Calculated properties

anti-K2NiF4-type K₄OBr₂ by optPBE-vdW => volume 31.9 Å3/atom [measured: volume 31.25 Å³/atom (diffraction)]
theta-Al₂O₃, -2% biaxial strain in the (001) plane by r2SCAN => volume 9.1 Å3/atom [measured: unstrained Al2O3 (C2/m): volume 9.37 Å³/atom (diffraction)]
LiRhS2 (P-3m1) by PET-MAD-S 1.6+D3(BJ) (machine-learned potential) => volume 15.3 Å3/atom
ZnCN2 (R-3m) by PBEsol => volume 10.5 Å3/atom [measured: ZnCN2 (I-42d): volume 13.16 Å³/atom (293 K, diffraction)]
Mg₂YSi₂ (P4/mmm), +1.6% biaxial strain in the (001) plane by HSEsol => volume 20.3 Å3/atom
HgZn₃STe₃ (P3m1), +0.8% biaxial strain in the (10-10) plane by HSE06 => volume 28.4 Å3/atom
Pb₃S₂Se (P-3m1) by r2SCAN => volume 27.6 Å3/atom
ZrRuNiSi₂ (I-4m2) by SevenNet-0 (machine-learned potential) => volume 14.8 Å3/atom
LuCuSi (P6₃mc), +2% biaxial strain in the (0001) plane by PET-OMat-S (machine-learned potential) => volume 17.5 Å3/atom [measured: unstrained LuCuSi (P63/mmc): volume 17.33 Å³/atom (diffraction)]
Al₃AsSb₂ (Imm2) by PBEsol => volume 26.9 Å3/atom
LuNi₂Si₂ (I4/mmm) by HSEsol => volume 14.0 Å3/atom
Cr₆O (P-31m) by r2SCAN => volume 10.7 Å3/atom
CdHg₂Zn₂Se₅ (R3m) by HSE06 => volume 26.8 Å3/atom
Nb₆IrAl (Pm-3) by PET-OMat-S (machine-learned potential) => volume 17.5 Å3/atom
laitakarite (Bi4Se3) (R-3m), +2% biaxial strain in the (0001) plane by rVV10 => volume 32.4 Å3/atom [measured: unstrained Bi4Se3 (R-3m): volume 30.08 Å³/atom (diffraction)]
LaPdSi (P-6m2) by r2SCAN => volume 22.6 Å3/atom
Ge₃TiO₈ (Pmmm) by PET-OMAD-S (machine-learned potential) => volume 9.7 Å3/atom
Ni5Al3 (Cmmm) by r2SCAN => volume 11.3 Å3/atom
wurtzite BeTe, at 2 GPa by HSE06 => volume 21.6 Å3/atom
Ta3ZrW2 (P4/mmm), +3% uniaxial strain along [001] by EAM (force field) => volume 17.8 Å3/atom
NbAl (Fd-3m) by r2SCAN+D3(BJ)-ATM => volume 16.5 Å3/atom
NbVC (I-42d) by r2SCAN => volume 12.7 Å3/atom
MgYInCu (F-43m) by PET-OMat-S (machine-learned potential) => volume 21.3 Å3/atom
WGe (P2₁3) by BEEF-vdW => volume 15.7 Å3/atom
InGa₂AlSb₄ (I-4) by PET-OMat-S (machine-learned potential) => volume 31.6 Å3/atom
GePb₃C₃Sn (R3m) by HSE06 => volume 21.4 Å3/atom
Cd₂AsAt (I-42d) by r2SCAN-L => volume 35.5 Å3/atom
Pb₂HfTiO₆ (Imm2), at 8 GPa by r2SCAN => volume 13.3 Å3/atom
γ-CuI (F-43m), at 2 GPa by r2SCAN+D3(BJ) => volume 25.7 Å3/atom [measured: CuI (F-43m) at ambient pressure: volume 29.08 Å³/atom (diffraction)]
In3GaP3As (Cm) by MACE-MPA-0 (machine-learned potential) => volume 25.9 Å3/atom
cubic Nb₃Sn, +2% uniaxial strain along [111] by HSE06 => volume 18.5 Å3/atom [measured: unstrained Nb3Sn (Pm-3n): volume 18.42 Å³/atom (diffraction)]
CaPdGa2Ge (I4mm) by LDA => volume 18.3 Å3/atom